DFT results

1. beta-vanadium pentoxide, 2D sheet, 1 layer: optB88-vdW computed E_gap 1.61 eV [measured: bulk V2O5 (Pmmn): band gap 2.2 eV (indirect)]
2. cubic PdSb2 (palladium diantimonide) (space group #205), (001) slab, 6.5 Å film: vdW-DF-C09 computed E_gap 0.00 eV [measured: bulk PdSb2 (Pa-3): band gap 0 eV (a metal, no gap)]
3. tetragonal NbWSi4 (space group #141), (001) slab, 4.0 Å film: PBE computed E_gap 0.00 eV
4. CaAl2Si2, (11-20) film, about 8 Å thick, with Mg for the outermost Ca: HSE06 computed E_gap 0.53 eV
5. tetragonal IrCo (space group #123): PBE computed E_gap 0.00 eV
6. TaWGe2Si2 (space group Amm2), (010) surface, 4.6 Å film: LDA computed E_gap 0.00 eV
7. tetragonal ordered Zr0.5Hf0.5O2 (space group #119), (100) slab, 6.0 Å film: HSE06 computed E_gap 5.23 eV
8. monoclinic Ga3In3Sb2As4 (space group #8), (010) slab, 6.4 Å film: PBEsol computed E_gap 0.00 eV
9. trigonal ordered Cd0.5Zn0.5Se (space group #156): HSE06@PBE computed E_gap 1.47 eV [measured: Cd0.5Zn0.5Se (alloy, F-43m): band gap 2.1 eV (experimental value quoted from Adachi's 2009 compilation)]
10. cubic ThB12 (thorium dodecaboride) (space group #225), (001) slab, 7.6 Å film: PBEsol computed E_gap 0.00 eV
11. Ga3Sb2P (space group Cm): r2SCAN+D3(BJ)-ATM computed E_gap 0.51 eV
12. hexagonal Lu (lutetium) (space group #194), (0001) slab, 16.1 Å film: r2SCAN+SOC computed E_gap 0.00 eV [measured: bulk Lu (P63/mmc): band gap 0 eV (a metal, no gap)]
13. monoclinic AlSc2YN4 (space group #10): HSE03 computed E_gap 1.15 eV
14. In4TeSSe2 (space group Cm): PBE+D4 computed E_gap 0.21 eV
15. triclinic SnZr2HfO8 (space group #2): optB88-vdW computed E_gap 2.70 eV
16. monoclinic MoCr2S6 (space group #12), 2D sheet, 1 layer: rev-vdW-DF2 computed E_gap 0.00 eV
17. triclinic ordered Sn0.25Ge0.25Si0.5O2 (space group #1): RPBE computed E_gap 3.06 eV
18. rock-salt AgCl (space group Fm-3m), (001) surface, 16.9 Å film: PBEsol computed E_gap 1.07 eV [measured: bulk AgCl (Fm-3m): band gap 3.0 eV]
19. MgSb2O6 (space group P42/mnm): MS2 computed E_gap 1.80 eV [measured: band gap 4.05 eV (powder, UV-vis diffuse reflectance)]
20. monoclinic BiSbSeTe2 (space group #12): PBEsol+D3(BJ) computed E_gap 0.00 eV
21. tetragonal ordered Hf0.5Zr0.5SiO4 (space group #119): HSE06@PBE computed E_gap 6.98 eV
22. Sn2GeTe6, sheet: r2SCAN+D3(BJ) computed E_gap 0.00 eV
23. Al2PCl (space group Pmn21), sheet, 1 layer: HSE06@PBE computed E_gap 1.24 eV
24. lonsdaleite (carbon), (10-11) slab, 8.7 Å film, hydrogen-capped: GLLB-SC computed E_gap 5.59 eV [measured: bulk C (diamond, Fd-3m): band gap 5.4 eV (0 K)]